Sc₀.₅Zr₀.₅Ir₃B₄ (P6₃/m), substitutionally disordered alloy; DFT (r2SCAN); atomic volume 11 Å3/atom
TiP (P6₃/mmc); DFT (r2SCAN); atomic volume 15 Å3/atom
Ga0.111In0.889Sb (F-43m), random alloy; r²SCAN+rVV10; atomic volume 34 Å3/atom
ordered Cd₀.₇₅Zn₀.₂₅Se (P-43m); r²SCAN+rVV10; atomic volume 27 Å3/atom
CdSTe (Te content 10%) (P6₃mc), substitutionally disordered alloy; r²SCAN+rVV10; atomic volume 26 Å3/atom
Fe₂O₅P (C2/c); r²SCAN+U; atomic volume 11 Å3/atom; vs measured: volume = 11.10 Å³/atom (diffraction)
CdSn₀.₉Ge₀.₁As₂ (I-42d), substitutionally disordered alloy; r²SCAN+rVV10; atomic volume 28 Å3/atom
Mo3S2Se2 (R-3), random alloy; DFT (r2SCAN); atomic volume 21 Å3/atom
PdAgS₄ (C2/m); r²SCAN+rVV10; atomic volume 22 Å3/atom
Mo₂ZrO₈ (P-3m1); r²SCAN+rVV10; atomic volume 15 Å3/atom; vs measured: Mo2ZrO8 (C2/c): volume = 13.00 Å³/atom (diffraction)
(Fe₀.₆₂₅In₀.₃₇₅)₂O₃ (R-3c), substitutionally disordered alloy; r²SCAN+U; atomic volume 11 Å3/atom
LaV0.875Ti0.125O3 (Pnma), random alloy; r²SCAN+U; atomic volume 12 Å3/atom
In₀.₂₅Sc₀.₇₅TaO₄ (P2/c), substitutionally disordered alloy; DFT (r2SCAN); atomic volume 12 Å3/atom
Ti₃NiS₆ (P-31c); DFT (r2SCAN); atomic volume 17 Å3/atom; vs measured: volume = 16.95 Å³/atom (diffraction)
TiTe4 (P4/mcc); r²SCAN+rVV10; atomic volume 29 Å3/atom
KScGe2Br8 (P-1); r²SCAN+rVV10; atomic volume 31 Å3/atom
CuBiF₆ (C2/m); r²SCAN+rVV10; atomic volume 12 Å3/atom
KCl₅ (Cm); r²SCAN+rVV10; atomic volume 29 Å3/atom
Bi2O2.625S0.375 (P21/c), random alloy; DFT (r2SCAN) (remark: The cell didn't keep the structure that is given, since its atoms moved up to 1.0 Å from their sites, so its values are those of a distorted form); atomic volume 18 Å3/atom
YV₀.₅P₀.₅O₄ (I4₁/amd), substitutionally disordered alloy; DFT (r2SCAN); atomic volume 13 Å3/atom
FeBaB (P4/nmm); r²SCAN+rVV10; atomic volume 22 Å3/atom
C2/c clinoferrosilite (FeSiO₃); r²SCAN+U; atomic volume 11 Å3/atom; vs measured: FeSiO3 (Pbca): volume = 10.94 Å³/atom (diffraction)
InNi₂SbO₆ (R3); r²SCAN+U; atomic volume 11 Å3/atom
IrY₂O₆ (P2₁/c); DFT (r2SCAN); atomic volume 13 Å3/atom